First-principles data

compound & space group & measured & functional & remark & E$_{form}$ [eV atom⁻¹] \\
\hline
orthorhombic NbPt$_{2}$Rh$_{2}$VZn$_{2}$ & C222, orthorhombic & - & PBEsol & doubtful: it relaxed to a cell whose proportions differ from the given one's by over 8% & -0.53 \\
tetragonal InLaNSc$_{2}$ & P4/mmm, tetragonal & - & r2SCAN & - & -1.04 \\
L21 AlNi$_{2}$V & - & - & r2SCAN & - & -0.41 \\
hexagonal LaO$_{3}$Sc & P$\bar{6}$m2, hexagonal & - & SOGGA & - & -3.22 \\
In5Ge & Cmmm & - & BEEF-vdW & - & 0.08 \\
tetragonal TaTi$_{2}$W$_{5}$ & I4/mmm, tetragonal & - & PBEsol & - & -0.03 \\
tetragonal GeKO$_{3}$ & P4mm, tetragonal & - & HSE06 & - & -1.18 \\
orthorhombic IrPtW$_{2}$ & Pmmm, orthorhombic & - & r²SCAN+rVV10 & - & -0.25 \\
trigonal Cs$_{6}$OTe$_{2}$ & P$\bar{3}$m1, trigonal & - & PBEsol & - & -1.07 \\
trigonal CoIO$_{6}$Sr & P312, trigonal & - & HSE06 & - & -1.33 \\
tetragonal Al$_{4}$Ru$_{2}$ScTi$_{5}$ & I4mm, tetragonal & - & vdW-DF-cx & doubtful: it includes the strain energy of another functional's geometry & -0.43 \\
tetragonal AgFPbSe & P4/nmm, tetragonal & - & r2SCAN & - & -1.18 \\
monoclinic InSbTe$_{6}$Y$_{2}$ & Cm, monoclinic & - & r²SCAN+D3(BJ) & - & -0.94 \\
monoclinic HgPb$_{5}$Se$_{6}$ & C2/m, monoclinic & - & r2SCAN & - & -0.57 \\
cubic NiSc & Pm$\bar{3}$m, cubic & formation enthalpy = -89.4 kJ/mol (powder, direct synthesis calorimetry) & r2SCAN & - & -0.49 \\
trigonal ordered Hf$_{0.75}$Ti$_{0.25}$P & P3m1, trigonal & - & r²SCAN-L & - & -1.32 \\